Benchmark for B2 RhIn

### Volume
| source | value | notes |
|---|---|---|
| expt. | 16.32 Å³/atom | diffraction |
| HSE | 16.35 Å³/atom | calculated |
| SevenNet-l3i5 (machine-learned potential) | 17.06 Å³/atom | calculated |
| PET-OMat-S (machine-learned potential) | 16.97 Å³/atom | calculated |
| BEEF-vdW | 17.25 Å³/atom | calculated |
| r2SCAN+rVV10 | 16.4 Å³/atom | calculated |
| PET-OMAD-S (machine-learned potential) | 16.21 Å³/atom | calculated |
| WC | 16.27 Å³/atom | calculated |
| r2SCAN+SOC | 16.44 Å³/atom | calculated |
| GGA-PBE | 16.97 Å³/atom | calculated |
| LAK | 17.39 Å³/atom | calculated |
| MACE-MPA-0 (machine-learned potential) | 16.97 Å³/atom | calculated |
| DFT-LDA | 15.85 Å³/atom | calculated |
| GGA-PBEsol | 16.23 Å³/atom | calculated |
| r²SCAN | 16.45 Å³/atom | calculated |

### Lattice constant a
| source | value | notes |
|---|---|---|
| expt. | 3.196 Å | diffraction |
| expt. | 3.2 Å | CsCl type (B2) |
| GGA-PBE | 3.238 Å | calculated |
| r²SCAN | 3.204 Å | calculated |
| GGA-PBEsol | 3.19 Å | calculated |